{"compound": "MgGeO3 ilmenite", "method": "r²SCAN", "calculated electronic band gap [eV]": 4.86, "observed": "MgGeO3 (Pbca): optical gap 5.68 eV (polycrystal, 295 K, diffuse reflectance)"}
{"compound": "LiK3S2", "space_group": "P-4m2", "method": "GAM", "effective mass of electrons [m0]": 0.37}